Simulation summary

formula & space group & lab value & theory & volume in a learned potential, at its own relaxed structure [Å³ per atom] & formation energy in a learned potential, at its own relaxed structures [eV per atom] & energy above rivals in a learned potential, at its own relaxed structures [meV per atom] \\
\hline
BaPd$_{4}$Si & Cmcm & - & the learned potential PET-MAD, at its own relaxed structure and not DFT's & 18.58 & -0.609 & 82 \\
TbHfNiSb$_{4}$ & Pmm2 & - & the learned potential PET-OMat, at its own relaxed structure and not DFT's & 23.60 & -0.545 & 52 \\
Hf5Hg3B & P63/mcm & - & the learned potential PET-MAD, at its own relaxed structure and not DFT's & 19.49 & -0.279 & 24 \\
InAu6Tb & #225 & - & the learned potential PET-OMat, at its own relaxed structure and not DFT's & 19.69 & -0.294 & 151 \\
Sr$_{7}$Fe$_{2}$O$_{10}$ & P$\bar{3}$m1 & - & the learned potential PET-OMATPES, at its own relaxed structure and not DFT's & 15.90 & -2.583 & 93 \\
Tl$_{2}$RhI$_{5}$ & P$\bar{1}$ & - & the learned potential PET-MAD, at its own relaxed structure and not DFT's & 38.48 & -0.515 & 55 \\
CrSbO$_{3}$ & Pnma & - & the learned potential PET-OMATPES, at its own relaxed structure and not DFT's & 11.28 & -1.770 & 182 \\
Tl$_{3}$Cr$_{4}$O$_{12}$ & R3 & - & the learned potential PET-OMATPES, at its own relaxed structure and not DFT's & 16.36 & -1.705 & 53 \\
AgSe$_{2}$O$_{5}$ & C2/c & - & the learned potential PET-MAD, at its own relaxed structure and not DFT's & 17.30 & -0.572 & 58 \\
Ta$_{2}$NiSi$_{2}$ & C2/m & - & the learned potential PET-OMATPES, at its own relaxed structure and not DFT's & 14.01 & -0.642 & 12 \\
LaSnAsP & P4/nmm & - & the learned potential PET-MAD, at its own relaxed structure and not DFT's & 27.46 & -0.836 & 105 \\
Ca$_{2}$Pt$_{5}$B & R$\bar{3}$m & - & the learned potential PET-MAD, at its own relaxed structure and not DFT's & 16.82 & -0.853 & 45 \\
RbSi$_{3}$BO$_{8}$ & P1 & - & the learned potential PET-MAD, at its own relaxed structure and not DFT's & 14.10 & -2.867 & 24 \\
La3Fe2Ti2O12 & R3 & - & the learned potential PET-OMATPES, at its own relaxed structure and not DFT's & 12.42 & -2.980 & 39 \\
RbFeSi$_{2}$O$_{6}$ & P1 & - & the learned potential PET-OMATPES, at its own relaxed structure and not DFT's & 16.07 & -2.535 & 35 \\
WOs$_{3}$SiB & P$\bar{6}$2m & - & the learned potential PET-MAD, at its own relaxed structure and not DFT's & 12.54 & -0.175 & 78 \\
Ca3Mn6NiAs6 & R-3 & - & the learned potential PET-OMATPES, at its own relaxed structure and not DFT's & 20.67 & -0.741 & 65 \\
AcTh$_{2}$FeSb$_{6}$ & C2 & - & the learned potential PET-OMATPES, at its own relaxed structure and not DFT's & 29.18 & -0.783 & 79 \\
CoSbS & Pnma & CoSbS (Pmn21): volume 17.15 Å³/atom (diffraction) & the learned potential PET-OMATPES, at its own relaxed structure and not DFT's & 19.44 & -0.184 & 200 \\
Na$_{2}$CoMnO$_{4}$ & Imma & - & the learned potential PET-OMATPES, at its own relaxed structure and not DFT's & 9.84 & -1.772 & 61 \\
Ba$_{5}$La$_{2}$MnSi$_{2}$ & Amm2 & - & the learned potential PET-OMat, at its own relaxed structure and not DFT's & 42.39 & -0.250 & 48 \\
PaMnH$_{8}$ & Amm2 & - & the learned potential PET-OMATPES, at its own relaxed structure and not DFT's & 6.61 & -0.148 & 77 \\
CsFeUO$_{5}$ & P$\bar{3}$m1 & - & the learned potential PET-OMATPES, at its own relaxed structure and not DFT's & 18.25 & -2.537 & 38 \\
LiPdTe & P4/nmm & - & the learned potential PET-MAD, at its own relaxed structure and not DFT's & 19.37 & -0.729 & 50 \\